Simulation summary

| Crystal | Symmetry | Functional | Remark | Volume per atom [Å^3/atom] | experimental value |
|---|---|---|---|---|---|
| NiSi | Pmmn, orthorhombic | SevenNet-l3i5 (machine-learned potential) | doubtful: it relaxed to a cell whose proportions differ from the given one's by over 8% | 11.7 | NiSi (Pnma): volume 12.09 Å³/atom (diffraction) |
| BaPbZr2O6 | P4/mmm | DFT-r2SCAN | doubtful | 14.6 | - |
| Mn₂V₂O₇ | C2/m, monoclinic | CHGNet 0.3.0 (machine-learned potential) | - | 13.3 | volume 12.85 Å³/atom (diffraction) |
| Hf3Ge2 | P4/mbm | DFT-PBEsol | - | 18.4 | - |